In3GaTe2Se2 (P3m1, trigonal) was studied in PBE+D3(BJ) (remark: doubtful: the gap is so narrow that the bands may be crossed or inverted), where its calculated band gap equals 0.04 eV.
Within PBE0@PBE, LaLuAl2O6 (P4/mmm) is found to have a calculated band gap of 5.64 eV.
Within r²SCANh, nickel oxide (R-3m, rhombohedral) is found to have a calculated band gap of 3.96 eV. As measured, NiO (R-3m) has a band gap of 3.5 eV (4 K, optical reflectivity).
Within DFT (PBEsol), NaLiBa6N2 (P-6m2, hexagonal) is found to have a calculated band gap of 0.00 eV.